Formula	Space group	System	Method	Atomic volume [Å³ per atom]	measured
zinc-blende InAs	F-43m	-1.6% biaxial strain in the (001) plane	r2SCAN+D3(BJ)	27.7	unstrained InAs (F-43m): volume = 27.79 Å³/atom (diffraction)
ScIn2GaO6	R3, No. 146	-	PBEsol	11.7	-
ZrSnS3Se	P3m1, No. 156	at a pressure of 4.5 GPa	LDA	20.5	-
AlBN2	Amm2, No. 38	-	rev-vdW-DF2	10.7	-